Calculated properties

Experimentally, TlBr (Pm-3m) has a static permittivity of 30.3 (298 K, 1 kHz to 10 MHz). PBE predicts that TlBr (space group F-43m) has a low-frequency dielectric constant of 6.7.

In experiments on unstrained ZnTe (sphalerite, F-43m), the static permittivity is 9.67. PBEsol gives hexagonal zinc telluride (space group P63mc) ((0001) biaxial strain, ε = +1.5%) (remark: doubtful) a low-frequency dielectric constant of 11.4.

As measured, AlCuO2 (R-3m) has a static permittivity of 9.3 (single crystal, in the basal plane, infrared reflectance and fringe fit). PBE predicts that 2H delafossite AlCuO2 has a low-frequency dielectric constant of 9.6.

Experiment gives unstrained AlSb (F-43m) a static permittivity of 11 (300 K). PBE predicts that wurtzite aluminum antimonide ((10-10) biaxial strain, ε = +1%) (remark: doubtful) has a low-frequency dielectric constant of 13.3.